First-principles data

ZnFeY₂C [P4/mmm]; HSEsol; density of states within about 0.4 eV of the Fermi energy: 0.323 states/eV per atom
Si₅GeSn₄ [R3m], at 4 GPa; DFT (PBEsol) (remark: without LO-TO splitting); highest optical phonon frequency at Γ: 479 cm-1
MgCaSrP₂ [Cmc2₁]; r2SCAN+D3(BJ)-ATM; mean clamped-ion dielectric constant: 7.049; directionally averaged long-wavelength refractive index: 2.655
Si6CSn5 [C2]; r2SCAN meta-GGA; Γ-point frequency of the computational cell's topmost phonon branch: 633.5 cm-1
ZnRuY [P-6m2]; HSE06 hybrid DFT; density of states within about 0.2 eV of the Fermi energy: 0.286 states/eV per atom; ⟨vF⟩: 6.866 10⁵ m/s
Al₂PdHf [P4/mmm], keeping the HfPdGa₂ lattice; HSE06 hybrid DFT; theoretical E_gap: 0.00 eV
Fe5NiGa2 [I4/mmm], -3% biaxial strain in the (100) plane; r2SCAN meta-GGA; average volume per atom: 11.5 Å3/atom
lithium hafnium chloride (Li₂HfCl₆) [P-31m], keeping the Li₂HfBr₆ lattice; DFT-LDA (remark: without LO-TO splitting); highest optical phonon frequency at Γ: 327 cm-1
Mg₂TeSe [P4/mmm]; PBEsol0; theoretical E_gap: 2.03 eV
PtCdMgO₄ [Imma]; SevenNet-l3i5 (machine-learned potential); heat of formation: -1.33 eV/atom
Nb4CuAl [I422]; SevenNet-0 (machine-learned potential); elastic stiffness constant C44: 24.60 GPa; Poisson's ratio from the Hill-averaged bulk and shear moduli: 0.430; longitudinal wave velocity of the polycrystalline aggregate: 5.147 km/s; transverse sound velocity vt of the polycrystalline aggregate: 1.805 km/s; Debye temperature derived from elastic moduli: 238.8 K
PbIn₂CaCl₆ [R3]; DFT-LDA; mean clamped-ion dielectric constant: 3.836; directionally averaged long-wavelength refractive index: 1.958; birefringence Δn (ne − no): -0.036
VZrHf₂N₂ [Pm]; r2SCAN meta-GGA; mean distance d_avg of the 3 nearest atoms from the Zr site: 2.262 Å
SnGe₇C₄ [C2]; HSE06 hybrid DFT; theoretical E_gap: 0.00 eV
Mo₃Ru₂Nb₄ [P-3m1]; r2SCAN meta-GGA; resistivity ρ at 300 K: 27.6 μΩ·cm
Ta2NbRu [Fm-3m]; rMS-RPBEl; density of states within about 0.2 eV of the Fermi energy: 0.626 states/eV per atom; ⟨vF⟩: 4.802 10⁵ m/s
TaTlLiKSe₄ [I222]; HSE06 hybrid DFT; theoretical E_gap: 2.87 eV
ZnTi₂Ge₃ [Amm2]; r2SCAN meta-GGA; longest Ti–neighbour distance in the first coordination sphere: 3.238 Å
orthorhombic CuSrO₂; r2SCAN meta-GGA; density of states within about 0.2 eV of the Fermi energy: 0.168 states/eV per atom
HgNiYGe₂ [I-4m2], keeping the YNiHgSi₂ lattice; DFT-LDA; density of states within about 0.2 eV of the Fermi energy: 0.231 states/eV per atom
cubic pyrochlore calcium pyrotantalate, uniaxial [111] strain of -1.5%; DFT (PBEsol); theoretical E_gap: 2.39 eV
Pb₂AcAgSe₄ [I4/mmm]; TASK; effective mass of electrons: 0.18 mₑ
NbNi2 [P6/mmm], at 12 GPa; MS0; average volume per atom: 12.1 Å3/atom
tetradymite (Bi2Te2S) [R-3m], -3% uniaxial strain along [11-20], other dimensions held; rVV10 (remark: without LO-TO splitting); highest optical phonon frequency at Γ: 189 cm-1
AuIrLa [P-6m2]; HSE06 hybrid DFT; theoretical E_gap: 0.00 eV
KRb3Pt2H4 [P-4m2], -1.6% uniaxial strain along [100]; r2SCAN meta-GGA (remark: without LO-TO splitting); highest optical phonon frequency at Γ: 2016 cm-1
B11 CuTi, biaxially strained by -3% in the (110) plane; HSE06 hybrid DFT; lowest zone-centre optic mode frequency (negative when imaginary): 175.4 cm-1
sodium gallate (NaGaO₂) [R-3m]; r2SCAN-L; average volume per atom: 12.4 Å3/atom [observed: NaGaO2 (Pna21): volume 13.12 Å³/atom (diffraction)]
PoTe3Cl4 [Cm]; rVV10; heat of formation: -0.50 eV/atom
CuYSrS₃ [Cmcm]; DFT (PBEsol); heat of formation: -1.76 eV/atom
copper aluminum sulfide (CuAlS₂) [P6₃/mmc], uniaxial [11-20] strain of -1.2%; DFT (PBEsol); lowest zone-centre optic mode frequency (negative when imaginary): 21.82 cm-1; mean clamped-ion dielectric constant: 7.140; directionally averaged long-wavelength refractive index: 2.672 [observed: unstrained CuAlS2 (chalcopyrite, I-42d): refractive index 2.4]
Al₄Nb [R-3m]; HSE06 hybrid DFT; heat of formation: -0.07 eV/atom